Within r2SCAN+rVV10, MgWO4 [C2/c] is found to have a volume of 11.7 Å3/atom. When MgWO4 (P2/c) is measured, the volume is 10.98 Å³/atom (diffraction). intermetallic LaGa2Al2 [Fmmm] was studied in DFT-PBEsol, where its volume equals 19.8 Å3/atom. Within PET-OMAD-S (machine-learned potential), AuCNO [Cmcm] (remark: doubtful: it relaxed to a cell whose proportions differ from the given one's by over 8%) is found to have a volume of 16.3 Å3/atom. Within LAK, LaCoGe3 [I4mm] is found to have a volume of 19.2 Å3/atom. In the lab, it shows a volume of 18.67 Å³/atom (diffraction). Within DFT-PBEsol, AlB2-type chromium diboride is found to have a volume of 7.4 Å3/atom. When it is measured, the volume is 7.82 Å³/atom (diffraction). intermetallic IrPtSn4 [P4/mmm] was studied in DFT (r2SCAN), where its volume equals 22.0 Å3/atom. In (indium metal) [Cmcm] was studied in N12, where its volume equals 25.9 Å3/atom. In experiments on In (I4/mmm), the volume is 25.49 Å³/atom (diffraction). Within hybrid DFT (HSE06), intermetallic BaPtSn [P-6m2] is found to have a volume of 30.0 Å3/atom. the yttrium copper silicide YCu2Si2 [I4/mmm] was studied in DFT (LDA), where its volume equals 14.8 Å3/atom. Within DFT-PBEsol, AsBr2Cd3Cl [Pm] is found to have a volume of 33.7 Å3/atom. cubic cadmium(II) fluoride (uniaxial [111] strain of -1.5%) was studied in DFT (r2SCAN), where its volume equals 13.1 Å3/atom. In experiments on unstrained CdF2 (Fm-3m), the volume is 13.03 Å³/atom (diffraction). Within HSE12s, GaB4P4Sb [Imm2] is found to have a volume of 14.3 Å3/atom. the strontium aluminum zinc silicide SrAlZn2Si2 [P-3m1] was studied in hybrid DFT (HSE06), where its volume equals 19.5 Å3/atom. LuSi (lutetium monosilicide) [Cmcm] was studied in DFT (LDA), where its volume equals 18.8 Å3/atom. Within rev-vdW-DF2, H2S2Sr [P-3m1] is found to have a volume of 21.6 Å3/atom. the lanthanum zirconium niobium oxide LaZrNbO6 [P312] was studied in DFT (r2SCAN), where its volume equals 14.4 Å3/atom. Within DFT-PBEsol, SnGe4Si7 [P3m1] is found to have a volume of 21.9 Å3/atom. Within DFT-PBEsol, intermetallic AgIn2NiBi2 [F222] is found to have a volume of 22.0 Å3/atom. Within DFT-PBEsol, antiperovskite HLi3Se is found to have a volume of 11.9 Å3/atom. the cesium gold iodide Cs2AuI [P4/mmm] was studied in DFT (LDA), where its volume equals 36.2 Å3/atom. Within DFT-PBEsol, ordered Sc0.25In0.25Al0.5N [C2/m] is found to have a volume of 10.1 Å3/atom. Within rVV10, HTe2Y [P2_1/m] is found to have a volume of 29.7 Å3/atom. Within MACE-MPA-0 (machine-learned potential), Ge2SeS2 [Cc] is found to have a volume of 32.4 Å3/atom. Within MACE-MPA-0+D3(BJ) (machine-learned potential), PSSe2Zn [P-1] is found to have a volume of 21.6 Å3/atom.